compound, space group, case, theory, result, measured
TiZn, P4/mmm, -, r²SCAN, cell parameter a 2.860 angstrom; lattice parameter c 3.717 angstrom; theoretical density 6.185 g/cm3; mean nearest-neighbor separation 2.747 angstrom, -
Y2Ag2SeS3, Cm, -, HSE, theoretical electronic band gap 2.91 eV, -
MgLaNO, Pmc21, -, DD-r2SCANH, theoretical smallest direct gap 2.676 eV, -
D03 Fe3Ga, -, -, r2SCAN+rVV10, electronic DOS in a window of about ±0.2 eV centered on the Fermi energy 0.944 states/eV per atom; average band velocity magnitude at EF 2.925 10⁵ m/s; spin polarisation in the vicinity of the Fermi level -65.18 %; largest on-site spin moment 2.702 Bohr magnetons, ordered moment 1.7 μB (for Fe)
K2NaH2F, Cm, -1.2% biaxial strain in the (001) plane, GW (G0W0@r2SCAN), theoretical electronic band gap 6.26 eV, -
K2NaLiSe2, P-4m2, -, GGA-PBEsol, theoretical density 2.816 g/cm3; mean nearest-neighbor separation 2.954 angstrom; cell parameter a 4.590 angstrom; lattice parameter c 7.448 angstrom; mean distance between the selenium site and the 4 closest atoms 2.782 angstrom, -
YInSe2, R-3m, -, SOGGA, min. optical phonon freq. at Γ (imag. as negative) 54.27 1/cm, -
CuAuAgIn, I-4m2, -, LDA, electronic DOS in a window of about ±0.2 eV centered on the Fermi energy 0.312 states/eV per atom; average band velocity magnitude at EF 11.19 10⁵ m/s, -
high-temperature hexagonal BaAl2O4, -, +0.75% uniaxial deformation along [1-100], GGA-PBEsol, "strain energy Es 0.273 meV atom⁻¹; uniaxial stress (+ tensile, − compressive) 0.789 GPa", -
LaCo2B2, I4/mmm, -, LDA, atomic volume 12.5 Å³ per atom, -
Ca3In2O6, I4/mmm, at 6 gigapascals, GGA-PBEsol, atomic volume 13.7 Å³ per atom, -
C2HgN2S2, C2/m, at 2 gigapascals, LDA, atomic volume 16.2 Å³ per atom, C2HgN2S2 (C2/m) at ambient pressure: volume 20.12 Å³/atom (diffraction)